Computed values

With PW91, we obtain for orthorhombic TaAsO5 (Pnma) (+1.2% shear strain between [100] and [001]) a calculated smallest direct gap of 2.906 eV. Experimentally, Al2GaN3 (alloy, P63mc) has a band gap of 4.87 eV (film, optical transmittance and reflectance). Calculations on monoclinic Al2GaN3 (Cm) (-2.4% uniaxial strain along [100]) with PBE+D3(BJ) yield a calculated smallest direct gap of 3.273 eV. Experiment gives unstrained ZrO2 (monoclinic, P21/c) a smallest direct gap of 5.3 eV (electron energy loss spectroscopy). With PBEsol, we obtain for anatase-type ZrO2 (I41/amd) (+1% biaxial strain in the (001) plane) a calculated smallest direct gap of 4.002 eV. With LDA, we obtain for NaLiTaNbO6 (R3) a calculated smallest direct gap of 3.240 eV. Calculations on tetragonal Al2PSb (P-4m2) with LDA yield a calculated smallest direct gap of 0.574 eV. With WC, we obtain for dolomite-type CdMgC2O6 a calculated smallest direct gap of 4.239 eV. With PBE0@PBE, we obtain for trigonal Al2PAs (P3m1) a calculated smallest direct gap of 3.377 eV. Experimentally, unstrained Zn2NCl (Pna21) has a band gap of 3.21 eV. With LDA, we obtain for trigonal Zn2NCl (P3m1) (+3% biaxial strain in the (0001) plane) (remark: doubtful: the gap is so narrow that the bands may be crossed or inverted) a calculated smallest direct gap of 0.083 eV. In the lab, unstrained GaP (F-43m) shows a smallest direct gap of 2.9 eV (0 K). Calculations on zinc-blende GaP (F-43m) (on the lattice of AlP) with HSE06 yield a calculated smallest direct gap of 2.921 eV. With r2SCAN+D3(BJ), we obtain for tetragonal Al2GaInN4 (P-42m) (-0.5% biaxial strain in the (001) plane) a calculated smallest direct gap of 2.449 eV. Calculations on trigonal GeSiC2 (P3m1) with HSE06@PBE yield a calculated smallest direct gap of 4.838 eV. With AM05, we obtain for tetragonal Ti2ZrBa3O9 (P4mm) (-0.5% uniaxial strain along [001]) a calculated smallest direct gap of 1.940 eV. Calculations on orthorhombic ZnSn7O8 (Pmm2) (-0.5% biaxial strain in the (001) plane) with r2SCAN+D3(BJ) yield a calculated smallest direct gap of 1.548 eV. Calculations on tetragonal SnGeO2 (P4/nmm) (+3% uniaxial strain along [110], other dimensions held) with rev-vdW-DF2 yield a calculated smallest direct gap of 1.891 eV. With LDA (VWN), we obtain for rhombohedral zinc silicon nitride (ZnSiN2) (R3m) a calculated smallest direct gap of 0.691 eV. As measured, LiCl (Fm-3m) has a band gap of 9.4 eV. With rSCAN, we obtain for wurtzite lithium chloride a calculated smallest direct gap of 6.574 eV. With GW (G₀W₀@PBE), we obtain for cubic CsSnBr3 (Pm-3m) a calculated smallest direct gap of 0.962 eV. When unstrained LaNbO4 (monoclinic fergusonite, C2/c) is measured, the band gap is 4.35 eV (powder, UV-vis diffuse reflectance). Calculations on monoclinic lanthanum niobate (LaNbO4) (P2/c) (on the lattice of YNbO4) with r2SCAN yield a calculated smallest direct gap of 4.245 eV. With GLLB-SC, we obtain for a two-dimensional (2D) nanosheet of ZrHfS2Se2 (-1% biaxial strain in its plane) a calculated smallest direct gap of 1.362 eV. With AM05, we obtain for orthorhombic Al2B2N3As (Pmm2) a calculated smallest direct gap of 0.879 eV. Experiment gives unstrained HgCu2GeS4 (high-temperature orthorhombic, Pmn21) a band gap of 1.6 eV. Calculations on stannite HgCu2GeS4 (I-42m) (+2.25% uniaxial strain along [110]) with mBJ yield a calculated smallest direct gap of 0.494 eV. In the lab, Al2O3 (α (sapphire), R-3c) shows a band gap of 8.8 eV. With HSE06, we obtain for rhombohedral alumina (Al2O3) (R-3) a calculated smallest direct gap of 7.511 eV. With PBE, we obtain for Ge3N4 (P31c) (+2% uniaxial strain along [0001], other dimensions held) a calculated smallest direct gap of 1.902 eV. Calculations on KLiTa2O6 (R32) with PBE yield a calculated smallest direct gap of 2.651 eV. Experimentally, unstrained ZnO (P63mc) has a band gap of 3.4 eV (0 K). With GLLB-SC, we obtain for zinc oxide (ZnO) (+1.5% biaxial strain in the (0001) plane, other dimensions held) a calculated smallest direct gap of 2.202 eV. With TPSS, we obtain for orthorhombic SnTiPb2O6 (Amm2) (+3.6% shear strain between [010] and [001]) (remark: doubtful: the cells may differ in a second way, such as a distortion that only some of them made, so their differences needn't come from the stated change) a calculated smallest direct gap of 2.285 eV. With rSCAN, we obtain for tetragonal SnTiBa2O6 (P4/mmm) a calculated smallest direct gap of 2.441 eV. Calculations on SnGe13 (Cm) with PBE0 yield a calculated smallest direct gap of 0.271 eV. Calculations on tetragonal GaInCu2S4 (I-4) with PBEsol0 yield a calculated smallest direct gap of 2.117 eV. With TPSS, we obtain for CaPbHf2O6 (P4/mmm) a calculated smallest direct gap of 3.532 eV. Calculations on monoclinic ZnCd3Se4 (Cm) (-2% biaxial strain in the (010) plane) with HSE06@PBE yield a calculated smallest direct gap of 1.603 eV. When In0.5Ga0.5N (alloy, wurtzite, P63mc) is measured, the band gap is 1.75 eV (film, 295 K, optical absorption). With PBE0, we obtain for trigonal GaInN2 (P3m1) a calculated smallest direct gap of 2.105 eV.